Simulation summary

rhombohedral Ca-Ni compound Ca$_3$Ni$_2$ [#148] / r2SCAN / heat of formation -0.02 eV/atom
trigonal CaGaAlSiN$_4$ [#144] / r2SCAN / rigidity modulus 121 GPa / E 297 GPa
monoclinic Ge$_2$Ta$_2$O$_9$ [#15] / HSE06 / theoretical E$_g$^dir 4.61 eV
BaCaTe2 [P63/mmc] / r2SCAN+rVV10 / density ρ 4.84 g/cm³ / energy above the lowest-energy combination of other phases 52 meV/atom / atomisation energy per atom 4.33 eV/atom
alpha-B2O3 [P3121] / PBE0 / volume per atom 9.5 A^3/atom; vs experiment: volume = 9.05 Å³/atom (diffraction)
monoclinic Gd$_7$Cu$_{16}$TaO$_{32}$ (gadolinium copper tantalum oxide) [#5] / HSE06 / volume per atom 11.0 A^3/atom
tetragonal Ba$_{12}$SrO$_6$(O$_2$)$_7$ [#107] / r2SCAN / net magnetic moment μ 0.00 μB per atom
tetragonal Ru-Al compound RuAl$_2$(110) [#139] / r2SCAN / surface energy σ 1.93 J m⁻²
TaWMoRe [F-43m] / r2SCAN / heat of formation -0.12 eV/atom
Cu2CdSnPo4 [I-42m] / r2SCAN+rVV10 / volume per atom 32.8 A^3/atom
rhombohedral ordered Sn$_{0.75}$Ge$_{0.25}$Te [#160] / HSE06 / theoretical E$_g$^dir 0.33 eV
tetragonal TlInTe$_2$ [#140] / r2SCAN / density ρ 6.99 g/cm³ / energy above the lowest-energy combination of other phases -72 meV/atom / atomisation energy per atom 2.75 eV/atom
rhombohedral HfSnN$_2$ (hafnium tin nitride) [#166] / r2SCAN / volume per atom 14.0 A^3/atom
trigonal Mn$_2$(SeO$_3$)$_3$(SeO$_4$) [#147] / r2SCAN+U+rVV10 / density ρ 4.32 g/cm³ / energy above the lowest-energy combination of other phases 145 meV/atom
Bi3NbO8 [P-1] / r2SCAN / volume per atom 14.4 A^3/atom
chalcopyrite CdSnP2 [I-42d] / DD-RSH-CAM with spin-orbit coupling / theoretical band-gap energy 1.21 eV; vs experiment: band gap = 1.14 eV
KHfTa2N4 [P-3m1] / PBEsol / net magnetic moment μ 0.00 μB per atom
trirutile ZnTa$_2$O$_6$ / r2SCAN / volume per atom 11.5 A^3/atom; vs experiment: ZnTa2O6 (Pbcn): volume = 11.32 Å³/atom (diffraction)
hexagonal CeCuSb (cerium copper antimonide) [#194] / r2SCAN / max. atomic moment 1.09 Bohr magnetons / saturation magnetic polarisation J$_s$ 0.16 T / magnitude of the spin polarization at the Fermi level 75 % / min(E$_{non}$-FM) − E$_{FM}$ 20 meV per magnetic atom
orthorhombic SiSe$_2$(120) / r2SCAN+rVV10 / surface energy σ 0.13 J m⁻²
hexagonal CuBr (copper bromide) [#180] / HSE06+D3 / theoretical band-gap energy 1.72 eV; vs experiment: CuBr (γ, cubic, F-43m): band gap = 3.08 eV (direct, at low temperature)
monoclinic La$_2$HfN$_3$ (lanthanum hafnium nitride) [#12] / r2SCAN / bulk modulus B$_0$ 167 GPa
cubic Ca$_3$SnTe$_4$ (calcium tin telluride) [#221] / r2SCAN+rVV10 / heat of formation -1.51 eV/atom
monoclinic ZnGeBr$_6$ [#15] / r2SCAN / volume per atom 37.0 A^3/atom
rhombohedral Zr$_4$MoC$_5$ (zirconium molybdenum carbide) [#166] / r2SCAN / density ρ 6.96 g/cm³ / energy above the lowest-energy combination of other phases 53 meV/atom / atomisation energy per atom 7.43 eV/atom / DOS at the Fermi level 0.24 per eV per atom
triclinic Tl$_8$Al$_4$Si$_2$Te$_3$Se$_{11}$ [#1] / r2SCAN / rigidity modulus 6 GPa / E 15 GPa
rhombohedral CdGa$_2$Se$_4$ (cadmium gallium selenide) [#146] / r2SCAN with spin-orbit coupling / r²SCAN valence-band split-off gap Δ$_{so}$ 0.336 eV / r2SCAN spin splitting at the valence band maximum 0.000 meV / coefficient of the k-linear term in the valence-band-edge spin splitting calculated with r2SCAN 0.04 eV Å / Rashba-like share of the spin pattern at the top of the valence band (r2SCAN meta-GGA) 0.00 % / spin splitting at the bottom of the conduction band with the r2SCAN meta-GGA 0.000 meV
Al2SnS4 [P4/n] / r2SCAN+rVV10 / volume per atom 22.7 A^3/atom
tolovkite (IrSbS) / r2SCAN+rVV10 / average surface energy of the equilibrium crystal shape 1.65 J m⁻² / Wulff area fraction of the main facet family 49 % / flatness of the Wulff construction 1 / elongation of the Wulff shape 1 / E$_f$ of a 5 nm nanoparticle -0.351 eV/atom
rhombohedral CaTh$_2$N$_3$F(0001) [#166] / r2SCAN+rVV10 / ionization potential (semilocal DFT) 3.02 eV / semi-local DFT electron affinity (EA) 1.42 eV
rhombohedral Mg-Ni-Ga compound Mg$_2$Ni$_3$Ga [#166] / r2SCAN / volume per atom 13.5 A^3/atom
orthorhombic ordered CuSe$_{0.5}$S$_{0.5}$(001) [#33] / r2SCAN / surface energy σ 0.45 J m⁻²